Compound & Symmetry & Case & Method & Remark & Theoretical E$_{gap}$ [eV] & lab value \\
\hline
alpha-V$_{2}$O$_{5}$ & Pmmn & +4.5% strain along the [010] axis, no transverse cell relaxation & DFT-HSE06 & doubtful: it relaxed to a cell whose proportions differ from the given one's by over 8% & 3.75 & unstrained V2O5 (Pmmn): band gap = 2.23 eV \\
ZrAl2 & P6/mmm & - & HSEsol & - & 0.00 & ZrAl2 (P63/mmc): band gap = 0 eV (a metal, no gap) \\
LaGaAl & Amm2 & - & DFT-HSE06 & - & 0.00 & - \\
BaHfP$_{2}$O$_{8}$ & P$\bar{3}$m1 & (0001) in-plane biaxial strain of +1.5% & DFT-r2SCAN & - & 4.90 & - \\
LaPtAsO$_{6}$ & P312 & - & QSGW & - & 5.42 & - \\
Ba2AuP & Fm-3m & +1.5% biaxial strain in the (111) plane, other dimensions held & rSCAN & - & 0.86 & - \\
ordered Sc$_{0.5}$Al$_{0.5}$N & P$\bar{4}$m2 & P = 4.5 GPa & B3LYP & - & 3.89 & - \\
MoTlOCl$_{4}$ & C2 & (100) in-plane biaxial strain of +1.5% & DFT-HSE06 & - & 1.86 & - \\
Na$_{2}$NiZnO$_{4}$ & P2/m & +2.4% strain along the [100] axis, no transverse cell relaxation & DFT-r2SCAN & - & 0.00 & - \\
Y$_{2}$AlN$_{3}$ & P$\bar{3}$m1 & - & DFT (LDA) & - & 0.36 & - \\
cubic InP & F$\bar{4}$3m & (110) in-plane biaxial strain of -2.25% & DFT-HSE06 & - & 1.43 & unstrained InP (F-43m): band gap = 1.3 eV (300 K) \\
SrCu$_{2}$GaSn & Imm2 & - & DFT-HSE06 & - & 0.00 & - \\
Sc2AgGa3 & Pmm2 & at 8 GPa & vdW-DF3-opt1 & - & 0.00 & - \\
CuSn2GaO4 & C2/m & - & PBEsol+U & - & 1.14 & - \\
ordered Cd$_{0.25}$Hg$_{0.5}$Zn$_{0.25}$Te$_{0.5}$S$_{0.5}$ & Amm2 & - & PBEsol+U & - & 0.00 & - \\
TaPt8 & I4/mmm & - & DFT-HSE06 & - & 0.00 & - \\
A15 Nb$_{3}$Ir & - & (001) in-plane biaxial strain of +0.5% & DFT-HSE06 & - & 0.00 & unstrained Nb3Ir (Pm-3n): band gap = 0 eV (a metal, no gap) \\
ordered HgSe$_{0.8}$Te$_{0.2}$ & R3m & - & r2SCAN-L & - & 0.00 & - \\
Rb$_{3}$TlCl$_{4}$ & I4/mmm & - & DD-RSH-CAM & - & 6.53 & - \\
Hg$_{3}$SSe$_{2}$ & P3m1 & - & PBEsol+D3 & - & 0.00 & - \\
Sc$_{4}$AsSe$_{3}$ & Cmmm & (001) in-plane biaxial strain of +2% & DFT-HSE06 & - & 0.00 & - \\
CuAu-type CuGaTe$_{2}$ & - & - & DFT-PBEsol & - & 0.00 & CuGaTe2 (phase not stated): band gap = 1.23 eV (298 K, direct) \\
double half-Heusler Ti$_{2}$Ni$_{2}$InSb & - & - & DFT-HSE06 & - & 0.60 & - \\
VPtGa & F$\bar{4}$3m & at the lattice parameters of TaPtGa & B1WC & - & 1.08 & - \\
zinc-blende AlAs & F$\bar{4}$3m & (111) in-plane biaxial strain of +1% & DD-r2SCANH & - & 2.23 & unstrained AlAs (F-43m): band gap = 2.16 eV (approximate) \\
ordered Ga$_{0.75}$Al$_{0.25}$As & R3m & - & SG4 & - & 0.70 & Ga0.75Al0.25As (alloy, F-43m): band gap = 1.81 eV (film, 300 K, direct, reflectivity) \\
ordered K$_{0.5}$Na$_{0.5}$CuSe & P$\bar{3}$m1 & -3% (0001) biaxial strain, out-of-plane dimension fixed & r2SCANh & - & 1.31 & - \\
Ba$_{3}$In$_{2}$O$_{6}$ & I4/mmm & - & DSH & - & 3.51 & band gap = 2.8 eV (tetragonal, powder) \\
CsHgInBr6 & P312 & on the lattice of CsHgInCl6 & DFT (LDA) & - & 2.36 & - \\
KLa$_{2}$NbO$_{6}$ & C2/m & +3% (010) biaxial strain, out-of-plane dimension fixed & DFT-HSE06 & - & 5.24 & - \\
CuSi2P3 & Imm2 & - & PBE0 & - & 1.01 & - \\
RbYLuF$_{7}$ & Amm2 & - & DFT-HSE06 & - & 8.76 & - \\